Calculated properties

With LDA, we obtain for tetragonal Li$_2$BeSnSe$_4$ [I-4] (external pressure of 1 GPa) a hole mass (harmonic mean over directions) of 0.468 m_e. Calculations on A15 Nb$_3$Ir (+1.2% biaxial strain parallel to (111)) with r2SCAN yield a volume of 17.2 Å³/atom. When unstrained Nb3Ir (Pm-3n) is measured, the volume is 16.92 Å³/atom (diffraction).